Simulation summary

We ran SevenNet-l3i5 (machine-learned potential) on trigonal RbAgCl$_{2}$ [P$\bar{3}$m1] and found that its energy of formation is -1.2 eV/atom.

When hexagonal ordered Si$_{0.25}$Ge$_{0.75}$ [P$\bar{6}$m2] is calculated with B3PW91, the calculated band gap is 1.2 eV.

We ran LDA on rock-salt HfC [Fm-3m] (+3.38% shear strain between [001] and [110]) (remark: without LO-TO splitting) and found that its top optical phonon is 471 cm-1.

When orthorhombic InAu$_{3}$O$_{2}$ [Pmma] is calculated with r2SCAN, the volume is 19 Å³/atom.

When monoclinic ordered NiSn$_{0.75}$Si$_{0.25}$ [Pm] (biaxially strained by +3% in the (010) plane) is calculated with MACE-MPA-0 (machine-learned potential), the volume is 16 Å³/atom.

When InAlO3 [R3c] is calculated with MACE-MPA-0 (machine-learned potential), the shear modulus (Hill average) is 91.26 GPa, the Young's modulus (Hill average) is 231.6 GPa, the elastic constant C11 is 344.3 GPa, the elastic constant C12 is 148.2 GPa, the elastic constant C13 is 84.71 GPa and the elastic constant C33 is 231.5 GPa.

When trigonal ordered ZnS$_{0.5}$Se$_{0.5}$ [P3m1] (+3% strain along [11$\bar{2}$0], no Poisson relaxation) is calculated with HSE06@PBE, the calculated smallest direct gap is 2.319 eV.

We ran PBEsol on cubic Li$_{2}$PbIn [Fm$\bar{3}$m] and found that its density is 6.931 g/cm³, its mean distance to the nearest neighbour is 2.968 Å, its lattice constant a is 6.853 Å and its mean distance from the Pb site to its 8 nearest neighbours is 2.968 Å.

We ran r²SCAN+D3(BJ) on trigonal lithium metaarsenite [P3m1] and found that its volume is 13 Å³/atom.

We ran r2SCAN on tetragonal sodium lanthanum titanate [P4/mmm] (biaxially strained by -1% in the (110) plane) and found that its volume is 12 Å³/atom.

We ran PBEsol on VGeAl [Fdd2] and found that its volume is 14 Å³/atom.

When Pt2Mo-type VNi$_{2}$ [Immm] (+2% strain along [100], no Poisson relaxation) is calculated with SCAN, the density of states within about 0.2 eV of the Fermi level is 0.866 states/eV per atom and the mean Fermi velocity is 3.387 10⁵ m/s.

We ran PBEsol on hexagonal Co$_{6}$Ge$_{2}$Si [P$\bar{6}$] and found that its net moment is 0.6 μB/atom.

When tetragonal Cd$_{2}$MgN$_{2}$ [I4/mmm] is calculated with MACE-MPA-0 (machine-learned potential) (remark: without LO-TO splitting), the top optical phonon is 624 cm-1.

We ran PBE0 on MgZn2O3 [P3m1] (P3m1 order with 33% unlike pairs) and found that its calculated band gap is 3.6 eV. Experiment gives MgZn2O3 (alloy, P63mc) a band gap of 3.99 eV (film, optical transmission).

We ran LDA on tetragonal InGaPI [P4mm] and found that its density of states within about 0.2 eV of the Fermi level is 0.398 states/eV per atom and its mean Fermi velocity is 7.145 10⁵ m/s.

When rhombohedral GeSi$_{6}$C$_{7}$ [R3m] (in the unit cell of SnSi$_{6}$C$_{7}$) is calculated with GFN1-xTB (tight binding), the mean electron mass is 0.65 m_e.

We ran rev-vdW-DF2 on tetragonal PbSnO$_{2}$ [P4mm] and found that its shear modulus (Hill average) is 19.98 GPa, its Young's modulus (Hill average) is 50.68 GPa, its elastic constant C11 is 82.77 GPa, its elastic constant C12 is 75.34 GPa and its elastic constant C13 is 17.04 GPa.

We ran MS2 on LaZrNO2 [Pmma] (remark: doubtful: it includes the strain energy of another functional's geometry) and found that its energy of formation is -2.8 eV/atom.

When zinc-blende silicon carbide (+3% strain along [110], no Poisson relaxation) is calculated with MEAM (force field), the energy relative to the unstrained cell is 11.43 meV/atom and the uniaxial stress, positive in tension is 11.57 GPa.

We ran MACE-MPA-0 (machine-learned potential) on rhombohedral AgCu$_{2}$Al [R3m] and found that its lowest optical phonon at the zone centre (negative if imaginary) is 62.95 cm⁻¹.

When rhombohedral La$_{2}$GeI$_{2}$ [R$\bar{3}$m] is calculated with r²SCAN+D3(BJ) (remark: doubtful), the hole mass (harmonic mean over directions) is 0.880 m_e.

When tetragonal Ca$_{2}$CuFeO$_{4}$ [P4/mmm] (biaxially strained by +3.6% in the (001) plane) is calculated with r2SCAN, the density of states within about 0.2 eV of the Fermi level is 0.116 states/eV per atom, the spin polarisation near the Fermi level is 11.04 % and the largest spin moment on one atom is 3.487 μB.

We ran optB88-vdW on tetragonal CsFe$_{2}$SiAs [I4mm] (FM state) and found that its net moment is 0.5 μB/atom.

We ran PBE0@PBE on monoclinic MgAlSe$_{2}$I [P2/m] and found that its calculated smallest direct gap is 2.920 eV.

We ran PET-OMAD-S (machine-learned potential) on Sr2HfNbO6 [P4/mmm] (+0.75% uniaxial strain along [110]) and found that its energy relative to the unstrained cell is 0.711 meV/atom and its uniaxial stress, positive in tension is 2.291 GPa.

We ran MACE-MPA-0 (machine-learned potential) on cubic Ni$_{2}$HgGe [Fm$\bar{3}$m] and found that its energy of formation is 0.1 eV/atom.

We ran LDA on PbSn3O4 [Cm] (at 1 GPa) and found that its volume is 17 Å³/atom.

When rhombohedral RuCo$_{3}$Si$_{8}$ [R$\bar{3}$m] is calculated with SevenNet-0 (machine-learned potential), the volume is 13 Å³/atom.

When rhombohedral Ba$_{3}$CrMn$_{2}$O$_{9}$ [R3m] is calculated with PBE+U, the lattice constant a is 5.729 Å and the lattice constant c is 21.38 Å.

We ran PBE on Pt2Pd2GeSi3 [Pm] (+1.5% shear strain between [100] and [010]) and found that its density of states within about 0.2 eV of the Fermi level is 0.257 states/eV per atom.

When trigonal ordered ZnS$_{0.25}$Se$_{0.5}$Te$_{0.25}$ [P3m1] is calculated with r2SCAN, the lattice constant a is 4.031 Å, the lattice constant c is 13.25 Å, the density is 5.155 g/cm³, the mean distance to the nearest neighbour is 2.435 Å, the shortest distance from Se to its first shell of neighbours is 2.457 Å and the longest distance from Se to its first shell of neighbours is 2.465 Å.